DFT results

- monoclinic ordered Ga₀.₄Al₀.₆Sb [#8], (001)-plane biaxial strain: -3%: PBEsol+D3 calculated E_g^dir 0.711 eV
- monoclinic ordered In₀.₅Al₀.₅P [#8]: PW91 calculated E_g^dir 1.619 eV; vs experiment: In0.5Al0.5P (alloy, F-43m): smallest direct gap = 2.69 eV (film, 5 K)
- Sb₄S₃SeTe₂, 2D form, uniaxially strained by +2% along a shortest lattice vector: HSE06 calculated E_g^dir 1.344 eV
- orthorhombic HfSn₂GeO₈ [#47], (100)-plane biaxial strain: +1.6%: PBE0@PBE calculated E_g^dir 3.600 eV
- Al4N3P [Pm], +1% biaxial strain in the (001) plane: optB88-vdW calculated E_g^dir 0.658 eV
- cubic SrTiO3 [Pm-3m]: PBEsol calculated E_g^dir 2.167 eV; vs experiment: smallest direct gap = 3.77 eV (cubic perovskite, single crystal, 300 K, spectroscopic ellipsometry)
- hexagonal ordered Si₀.₅Ge₀.₅ [#187], (101̄0)-plane biaxial strain: -0.5%: HSE06 calculated E_g^dir 0.967 eV
- tetragonal ordered Sn₀.₅Ge₀.₅O₂ [#119]: PBEsol calculated E_g^dir 1.477 eV
- Sn₃ICl₅, 2D form: RPBE calculated E_g^dir 2.502 eV
- monoclinic zirconium(IV) sulfide (ZrS₂) [#14], +1.5% uniaxial strain parallel to [001]: PBEsol calculated E_g^dir 0.804 eV
- monoclinic CdZn₅O₆ (cadmium zinc oxide) [#8], +0.8% uniaxial strain parallel to [001]: LDA calculated E_g^dir 0.561 eV
- monoclinic ordered In₀.₇₅Al₀.₂₅N [#12], +2% uniaxial strain parallel to [001]: PBE calculated E_g^dir 1.354 eV
- triclinic Li₄TeO₅ [#2], (010)-plane biaxial strain: -1.5%: PBE0@PBE calculated E_g^dir 5.662 eV
- monoclinic W₂Mo₂Se₇Te [#8], (100)-plane biaxial strain: +0.75%: LDA calculated E_g^dir 1.133 eV
- tetragonal ordered InP₀.₅As₀.₅ [#115], (001)-plane biaxial strain: +0.75%: PBE0 calculated E_g^dir 1.506 eV
- hexagonal PbZnSe₂ (lead zinc selenide) [#187]: PBE+D3 calculated E_g^dir 0.203 eV
- hexagonal ScInO₃ (scandium indium oxide) [#194]: PBE0 calculated E_g^dir 4.686 eV
- beta-quartz silicon dioxide: HSE03 calculated E_g^dir 7.423 eV; vs experiment: SiO2 (P42/mnm): optical gap = 8.75 eV (single crystal, 290 K, optical absorption threshold)
- rhombohedral ordered Ti₀.₅Zr₀.₅O₂ [#166]: r2SCAN calculated E_g^dir 2.191 eV; vs experiment: Ti0.5Zr0.5O2 (alloy, Pbcn): band gap = 3.65 eV (diffuse reflectance at room temperature)
- trigonal ScGaS₃ (scandium gallium sulfide) [#156], P = 1 GPa: PW91 calculated E_g^dir 1.337 eV
- CdAl4O7 [C2/c], -1.2% uniaxial strain along [100]: PBE0@PBE calculated E_g^dir 5.626 eV
- wurtzite beryllium telluride [#186], (0001)-plane biaxial strain: -0.75%: WC calculated E_g^dir 2.854 eV; vs experiment: unstrained BeTe (F-43m): smallest direct gap = 4.2 eV
- orthorhombic SnGeSi₂O₈ [#35], +3.6% uniaxial strain parallel to [100]: HSE06@PBE calculated E_g^dir 4.134 eV
- tetragonal ordered W₀.₇₅Mo₀.₂₅O₃ [#75], -3% biaxial (100) strain at constant perpendicular cell length: PBEsol calculated E_g^dir 0.864 eV